Computed values

formula & space group & case & method & average volume per atom [A^3/atom] & lab value \\
\hline
BaMg2Si2O7 & C2/c & +1% uniaxial strain along [100] & DFT-PBEsol & 13.2 & unstrained BaMg2Si2O7 (C2/c): volume 13.19 Å³/atom (diffraction) \\
Co₂Cu₃ & R-3m & - & r2SCAN+rVV10 & 11.0 & - \\
IrAuCu₄ & Pmmm & - & DFT-r2SCAN & 13.1 & - \\
NiAgCu₅ & R3m & -1% biaxial strain parallel to (0001) & EAM (force field) & 12.5 & - \\